Simulation summary

crystal  symmetry  case  theory  remark  result  measured
Ca6Pd2Ge  P-62m, no. 189  (10-10) surface, film thickness 20.1 Å  DFT-PBEsol  -  density of states within about 0.2 eV of the Fermi level 0.762 states/eV per atom  -
Ti3Bi  Pm-3n, no. 223  neutral vacancy on the Ti sublattice, supercell of 32 atoms, under titanium-rich conditions  DFT-PBEsol  -  formation energy 1.20 eV  -
ZrNiGe  P4/nmm, no. 129  (100) surface, film thickness 13.3 Å  PET-OMat-S (machine-learned potential)  -  surface energy 1.89 J/m2  -
Ba2HgSb2  Cmc21, no. 36  (100) surface, film thickness 7.3 Å  DFT-PBEsol  -  surface energy 0.62 J/m2  -
CuGa2AsSe2  Cmc21, no. 36  (010) surface, film thickness 10.3 Å  SOGGA  -  computed smallest direct gap 0.820 eV  -
Mg8LaSb6  R-3, no. 148  (10-11) surface, film thickness 13.3 Å  DFT-HSE06  -  work function 3.84 eV  -
TaPd3  P63/mmc  -  DFT-r2SCAN  -  volume 15.2 Å³/atom  TaPd3 (I4/mmm): volume = 15.01 Å³/atom (diffraction)
Sr3Ca3As4P2  P-62m, no. 189  neutral vacancy on the Sr sublattice, 36-atom cell, μ_i = μ_i(pure element)  DFT-HSE06  doubtful: it includes the strain energy of another functional's geometry  formation energy 4.67 eV  -